| Compound | Space group | Functional | Result | measured |
|---|---|---|---|---|
| HgSO4 | Pmn21 | DFT (PBEsol) | lattice parameter a 6.565 Å; b 4.821 Å; lattice parameter c 4.870 Å | a = 6.581, b = 4.785, c = 4.821 Å (diffraction, on the paper's own axes) |
| Pb5Ge3O11 | P3, trigonal | BLYP | lattice parameter a 10.641 Å; lattice parameter c 11.186 Å | a = 10.19, c = 10.624 Å (diffraction) |
| orthorhombic ZnSiN2 | - | r2SCAN-L | lattice parameter a 5.237 Å; b 6.265 Å; lattice parameter c 5.034 Å | a = 5.246, b = 6.28, c = 5.022 Å (powder XRD, on the paper's own axes) |
| Ruddlesden-Popper Sr2TiO4 | I4/mmm, tetragonal | r2SCANh | lattice parameter a 3.879 Å; lattice parameter c 12.560 Å | a = 3.89, c = 12.609 Å (tetragonal Ruddlesden-Popper n=1, ceramic, powder XRD) |
| K2ReH9 | P-62m, hexagonal | optB86b-vdW | lattice parameter a 9.443 Å; lattice parameter c 5.472 Å | a = 9.61, c = 5.51 Å (single crystal, X-ray diffraction) |
| zinc blende BeSe | - | DFT (r2SCAN) | lattice parameter a 5.163 Å | a = 5.139 Å (sphalerite, 298 K) |
| γ-Ni31Si12 | - | vdW-DF-cx | lattice parameter a 6.615 Å; lattice parameter c 12.166 Å | a = 6.671, c = 12.288 Å (hexagonal, X-ray diffraction) |
| TiCl4 | P21/c, monoclinic | vdW-DF-cx | lattice parameter a 9.918 Å; b 6.662 Å; lattice parameter c 9.943 Å; β 102.23 degrees | - |
| B2 PdIn | - | optB88-vdW | lattice parameter a 3.303 Å | a = 3.246 Å (CsCl type) |
| GdC2 | I4/mmm | DFT (LDA) | lattice parameter a 3.632 Å; lattice parameter c 6.169 Å | a = 3.718, c = 6.275 Å (diffraction) |
| Cs2AgVS4 | Fddd, orthorhombic | optB86b-vdW | lattice parameter a 5.792 Å; b 13.898 Å; lattice parameter c 23.926 Å | a = 5.846, b = 13.943, c = 24.241 Å (on the paper's own axes) |
| vacancy-ordered double perovskite Cs2SnI6 | - | BEEF-vdW | lattice parameter a 12.196 Å | a = 11.534 Å (10 K, time-of-flight neutron powder diffraction) |
| Ca4PrO(BO3)3 | Cm | r2SCAN0 | lattice parameter a 8.111 Å; b 15.949 Å; lattice parameter c 3.605 Å; β 101.44 degrees | a = 8.135, b = 16.067, c = 3.602 Å (295 K, powder XRD, on the paper's own axes) |
| Eu | Im-3m | BLYP | lattice parameter a 4.458 Å | - |
| BaMn2P2 | I4/mmm, tetragonal | BLYP | lattice parameter a 4.037 Å; lattice parameter c 13.212 Å | a = 4.038, c = 13.065 Å (ThCr2Si2-type tetragonal, 300 K, powder XRD) |
| LaB4 | P4/mbm | vdW-DF2 | lattice parameter a 7.398 Å; lattice parameter c 4.249 Å | a = 7.323, c = 4.181 Å (tetragonal) |